Calculated properties

Task: estimate the hybrid DFT (HSE06) result for La3NdO6 [Ia-3] (remark: 4f levels left out).
Answer: theoretical minimum direct band gap 4.92 eV and theoretical Eg^SOC 4.70 eV

Task: estimate the PBE0 result for Lu3Bi2O5Cl5 [P21/m].
Answer: theoretical minimum direct band gap 5.43 eV and density ρ 6.58 g/cm^3

Task: estimate the hybrid DFT (HSE06) result for Ba6Ca4V6O25 [P-3].
Answer: theoretical minimum direct band gap 4.05 eV

Q: What does hybrid DFT (HSE06) give for Cs2CuAsSe4 [I-4]?
A: The theoretical minimum direct band gap is 1.66 eV, the theoretical Eg^SOC is 1.63 eV, the density ρ is 4.60 g/cm^3 and the energy relative to the most stable decomposition products is 20 meV/atom.

Task: estimate the hybrid DFT (HSE06) result for Ra8SnO6 [I4/mmm].
Answer: theoretical minimum direct band gap 0.64 eV

Q: What does hybrid DFT (HSE06) give for LiAlTi2O6 [R3]?
A: The theoretical minimum direct band gap is 5.02 eV.

Q: What does hybrid DFT (HSE06) give for lanthanum cobaltate [Pnma]?
A: The theoretical minimum direct band gap is 2.65 eV, the density ρ is 7.49 g/cm^3 and the energy relative to the most stable decomposition products is 23 meV/atom.
In experiments on LaCoO3 (perovskite, R-3c), the density is 7.3 g/cm³ (from unit-cell volume). In experiments on LaCoO3 (rhombohedral distorted perovskite, R-3c), the band gap is 0.6 eV.

Task: estimate the hybrid DFT (HSE06) result for Tb2Ge2O7 [Fd-3m] (remark: 4f levels left out).
Answer: theoretical minimum direct band gap 5.19 eV and theoretical Eg^SOC 5.05 eV

Q: What does hybrid DFT (HSE06) give for BeV2O6 [C2]?
A: The theoretical minimum direct band gap is 4.07 eV.

Task: estimate the hybrid DFT (HSE06) result for TlTa7O19 [P-6c2].
Answer: theoretical minimum direct band gap 2.46 eV

Task: estimate the hybrid DFT (HSE06) result for CsCa4Ta4VO16 [P21/c].
Answer: theoretical minimum direct band gap 1.44 eV

Q: What does r²SCAN+rVV10 give for thorium(IV) selenide [P-3m1]?
A: The theoretical minimum direct band gap is 2.89 eV.

Task: estimate the hybrid DFT (HSE06) result for Ba6Ga10Al2O23(O2) [C2].
Answer: theoretical minimum direct band gap 4.97 eV and theoretical Eg^SOC 4.97 eV

Task: estimate the hybrid DFT (HSE06) result for Zn2PCl [I-42d].
Answer: theoretical minimum direct band gap 3.11 eV

Q: What does hybrid DFT (HSE06) give for Cd19Te15Se4 [P3]?
A: The theoretical minimum direct band gap is 1.33 eV.

Q: What does hybrid DFT (HSE06) give for lead orthostannate [P42/mbc]?
A: The theoretical minimum direct band gap is 3.31 eV and the theoretical Eg^SOC is 3.09 eV.